DFT results

monoclinic LiBiCl4 (lithium bismuth chloride) [No. 12], two-dimensional (2D) nanosheet, 3 layers
functional: PBEsol+D3(BJ)
electron affinity: 4.69 eV

orthorhombic intermetallic WPtPd [No. 44], (100) surface, 5.5 Å film
functional: rev-vdW-DF2
density of states within about 0.2 eV of the Fermi level: 0.536 states/eV per atom

C15 ScAl2 [No. 227]
functional: DFT-PBEsol
density of states within about 0.4 eV of the Fermi level: 0.547 states/eV per atom

monoclinic rubidium tantalate, point defect N_O (site 2 of 4), 8.33% N
functional: DFT-PBE
net spin moment of the cell: 1 μB
largest spin moment on one atom: 0.818 μB

monoclinic Mo2 S3 Se1 [No. 8]
functional: DFT (LDA)
calculated band gap: 0.68 eV
experiment: Mo2 S3 Se1 (alloy, P63/mmc): optical gap = 1.79 eV (1 layer, photoluminescence)

orthorhombic intermetallic NbTa [No. 65], (100) surface, 4.9 Å film
functional: DFT-PBEsol
mean distance to the nearest neighbour: 2.723 Å
distance between the film's outermost nuclei: 2.900 Å
shortest distance between two atoms: 2.717 Å

AlB2-type NbB2 [P6/mmm], (11-20) surface, 6.2 Å film
functional: SevenNet-l3i5 (machine-learned potential)
surface energy: 1.93 J/m²

cubic magnesium telluride [No. 225], (001) surface, 11.9 Å film
functional: DFT (r2SCAN)
surface energy: 0.27 J/m²

AlBN2 [P3m1], (11-20) surface, 4.3 Å film
functional: DFT (LDA)
ionization potential: 5.22 eV

bcc iron, (111) surface, 5.6 Å film
functional: PBE+rVV10L
work function: 4.09 eV
experiment: work function = 4.3 eV (single crystal, (111) face)

NiIn4 [Ccce]
functional: DFT-PBE
density of states within about 0.2 eV of the Fermi level: 0.500 states/eV per atom

monoclinic Mo1 S3 Se3 W2 [No. 8]
functional: PBE+D3(BJ)
volume: 18.6 Å³ per atom

orthorhombic RuNiGe2 (ruthenium nickel germanide) [No. 31], point defect Pt_Ru, 1 in 8
functional: DFT-PBEsol
substitution energy: -0.03 eV

hcp lanthanum [No. 194], (0001) surface, 14.9 Å film
functional: DFT (r2SCAN)
calculated band gap: 0.00 eV
experiment: bulk La (phase not stated): band gap = 0 eV (a metal, no gap)

orthorhombic Al1 As2 B1 In1 P1 [No. 20]
functional: MACE-MPA-0+D3(BJ) (machine-learned potential)
volume: 20.6 Å³ per atom

rhombohedral Br2 Ca1 Cl2 Sr1 [No. 160]
functional: SCAN
remark: doubtful: it includes the strain energy of another functional's geometry
energy of mixing from SrCaCl4 and SrCaBr4 in the R-3m structure: 15.88 meV/atom

trigonal GaAl2N3 (gallium aluminum nitride) [No. 156], point defect Si_Ga, 1 in 4
functional: RPBE
remark: doubtful: it includes the strain energy of another functional's geometry
substitution energy: 0.37 eV

HfZr2TaS8 (hafnium zirconium tantalum sulfide), point defect Sc_Zr (site 1 of 2) in a sheet, 1 in 4
functional: DFT-PBE
work function: 5.42 eV

tetragonal NbCoNiSi2 (niobium cobalt nickel silicide) [No. 119]
functional: DFT-PBEsol
lattice constant a: 3.558 Å
lattice constant c: 9.921 Å
density: 7.054 g/cm³
mean distance to the nearest neighbour: 2.330 Å
mean distance from Ni to its 4 nearest neighbours: 2.221 Å

orthorhombic Ge1 Si1 [No. 62], (100) surface, 9.8 Å film, hydrogen-capped
functional: DFT (r2SCAN)
electron affinity: 3.67 eV

tetragonal barium orthotitanate [No. 139], neutral point defect Va_O (next to 2 Ti), 35-atom cell
functional: DFT-PBEsol
remark: doubtful: the moment doesn't fit the electron count, so bands are partly filled on this k-mesh
net spin moment of the cell: 1.111 μB
largest spin moment on one atom: 0.124 μB

CuPt-ordered GaInAs2 [No. 160], (11-20) surface, 8.3 Å film
functional: hybrid DFT (HSE06)
calculated smallest direct gap: 1.699 eV
experiment: bulk Ga0.5In0.5As (alloy, F-43m): band gap = 0.75 eV

monoclinic intermetallic Ag2PdSn [No. 11], (010) surface, 9.4 Å film
functional: DFT-PBEsol
surface energy: 0.94 J/m²

orthorhombic bismuth antimonate [No. 65], (010) surface, 3.7 Å film
functional: MACE-MPA-0+D3(BJ) (machine-learned potential)
surface energy: 0.90 J/m²

rhombohedral LuBiAl2O6 (lutetium bismuth aluminum oxide) [No. 146]
functional: SevenNet-0 (machine-learned potential)
volume: 10.8 Å³ per atom

orthorhombic titanium dioxide [No. 20]
functional: DFT (r2SCAN)
calculated widest gap near the Fermi level: 3.720 eV
calculated gap between filled and empty levels: 3.720 eV
experiment: TiO2 (anatase, I41/amd): band gap = 3.2 eV

zinc-blende cadmium selenide [No. 216]
functional: PET-OMAD-S+D3(BJ) (machine-learned potential)
bulk modulus: 56 GPa
experiment: CdSe (wurtzite, P63mc): bulk modulus = 53 GPa

NbMoRu6 [P4/mmm], neutral C interstitial, under +2% of biaxial strain in the (001) plane, 32-atom cell, from the pure elements
functional: LAK
remark: doubtful: it includes the strain energy of another functional's geometry
formation energy: -0.78 eV

GaAlSb2 [Cm], (010) surface, 5.5 Å film
functional: MACE-MPA-0 (machine-learned potential)
surface energy: 0.16 J/m²

Cd2Zn2SnGe3O12 [R3]
functional: MACE-MPA-0 (machine-learned potential)
shear modulus (Hill average): 32.08 GPa
Young's modulus (Hill average): 85.44 GPa
elastic constant C11: 246.5 GPa
elastic constant C12: 105.8 GPa
elastic constant C13: 20.35 GPa
elastic constant C33: 96.01 GPa

MgCdZn2S4 [P3m1], (11-20) surface, 3.9 Å film
functional: HSE06@PBE
electron affinity: 3.10 eV

WZ indium phosphide, (10-10) surface, 14.6 Å film
functional: revPBE+D3(BJ)
ionization potential: 5.02 eV
experiment: InP (F-43m): ionisation energy = 5.85 eV